Q: What does EAM (force field) give for hexagonal Ta$_{2}$PtAl$_{3}$ (P6$_{3}$/mmc) (remark: doubtful: it relaxed to a cell whose proportions differ from the given one's by over 8%)?
A: The mean atomic volume is 16.9 Å³/atom.

Q: What does PET-OMat-S+D3(BJ) (machine-learned potential) give for YP5 (P21/m)?
A: The mean atomic volume is 19.4 Å³/atom.

Measurements on BaTiO3 (R3m) find a volume of 12.83 Å³/atom (diffraction).
Q: What does r²SCAN+D3(BJ)-ATM give for monoclinic BaTiO$_{3}$ (C2/m)?
A: The mean atomic volume is 16.3 Å³/atom.

In experiments on Ta (P-421m), the volume is 18.34 Å³/atom (diffraction).
Task: estimate the PET-MAD-S 1.6 (machine-learned potential) result for Ta (Pm-3n).
Answer: mean atomic volume 18.4 Å³/atom

Q: What does GGA-PBEsol give for monoclinic Zr$_{3}$TiCo$_{4}$Ge$_{4}$ (Cm)?
A: The mean atomic volume is 14.9 Å³/atom.

Task: estimate the vdW-DF2 result for triclinic Cu$_{4}$In$_{4}$TeSe$_{3}$S$_{4}$ (P1).
Answer: mean atomic volume 26.6 Å³/atom

Task: estimate the GGA-PBEsol result for tetragonal YFe$_{4}$Ge$_{2}$ (P4$_{2}$/mnm).
Answer: mean atomic volume 13.6 Å³/atom

Q: What does GGA-PBEsol give for monoclinic AlTa$_{2}$W$_{5}$ (Pm)?
A: The mean atomic volume is 16.0 Å³/atom.

Task: estimate the r²SCAN+D3(BJ) result for monoclinic HfTiSe$_{2}$Te$_{2}$ (Cm).
Answer: mean atomic volume 26.5 Å³/atom

Q: What does r²SCAN give for MnNi5Zn6 (Immm)?
A: The mean atomic volume is 12.0 Å³/atom.

Task: estimate the r²SCAN result for Mg3La4Sc (P4/mmm).
Answer: mean atomic volume 31.4 Å³/atom

Task: estimate the r²SCAN result for orthorhombic ZnIn$_{2}$SiN$_{4}$ (Fmm2).
Answer: mean atomic volume 12.8 Å³/atom

Q: What does GGA-PBEsol give for ThCr2Si2-type NdCo2P2?
A: The mean atomic volume is 14.0 Å³/atom.

Task: estimate the SevenNet-0 (machine-learned potential) result for triclinic RuIr$_{3}$Co$_{2}$ (P$\bar{1}$) (remark: not the ground state).
Answer: mean atomic volume 13.4 Å³/atom

Q: What does PET-OMAD-S (machine-learned potential) give for monoclinic Sc$_{3}$AsTe$_{2}$ (C2/c)?
A: The mean atomic volume is 22.8 Å³/atom.

Q: What does rVV10 give for Sb3AsS6 (P21/m)?
A: The mean atomic volume is 25.6 Å³/atom.

Task: estimate the SevenNet-0 (machine-learned potential) result for tetragonal Fe$_{2}$Pt$_{3}$Cu (P4/mmm).
Answer: mean atomic volume 13.7 Å³/atom

Q: What does r²SCAN give for cubic MgPdAuZn (F$\bar{4}$3m)?
A: The mean atomic volume is 15.5 Å³/atom.

Task: estimate the r²SCAN result for tetragonal ScNb$_{8}$ (I4/mmm).
Answer: mean atomic volume 18.6 Å³/atom

Q: What does GGA-PBEsol give for Ru2Ni3Al3Si2 (Amm2)?
A: The mean atomic volume is 12.0 Å³/atom.

Q: What does SevenNet-0 (machine-learned potential) give for rhombohedral TiTaZnC (R3m)?
A: The mean atomic volume is 14.2 Å³/atom.

Q: What does PET-OMat-S (machine-learned potential) give for monoclinic AuAg$_{4}$In (C2/m)?
A: The mean atomic volume is 18.6 Å³/atom.

Q: What does r²SCAN+D3(BJ) give for monoclinic SnPt$_{3}$S$_{4}$Se$_{4}$ (Cm)?
A: The mean atomic volume is 21.8 Å³/atom.

Q: What does MACE-MPA-0 (machine-learned potential) give for rhombohedral PtFeO$_{2}$ (R$\bar{3}$m)?
A: The mean atomic volume is 12.2 Å³/atom.

Task: estimate the HSE result for rhombohedral Pb$_{4}$SSe$_{2}$Te (R3m).
Answer: mean atomic volume 29.9 Å³/atom

Task: estimate the GGA-PBEsol result for monoclinic Au$_{5}$Zn$_{2}$ (C2/c).
Answer: mean atomic volume 16.1 Å³/atom

Task: estimate the GGA-PBEsol result for rhombohedral TiPd$_{4}$Al$_{3}$ (R$\bar{3}$m).
Answer: mean atomic volume 14.4 Å³/atom

Task: estimate the MACE-MPA-0 (machine-learned potential) result for tetragonal Pd$_{4}$Cu$_{5}$ (I4/mmm).
Answer: mean atomic volume 13.7 Å³/atom

Task: estimate the MACE-MPA-0 (machine-learned potential) result for orthorhombic Ce$_{3}$Pt$_{4}$Ge$_{2}$Si$_{2}$ (Immm).
Answer: mean atomic volume 20.0 Å³/atom

Q: What does GGA-PBEsol give for Ti2Cu (Fmmm)?
A: The mean atomic volume is 14.8 Å³/atom.

Q: What does GGA-PBEsol give for cubic CoNiAs (F$\bar{4}$3m)?
A: The mean atomic volume is 12.7 Å³/atom.

Task: estimate the r²SCAN result for cubic LiCaCoH$_{6}$ (F$\bar{4}$3m).
Answer: mean atomic volume 8.5 Å³/atom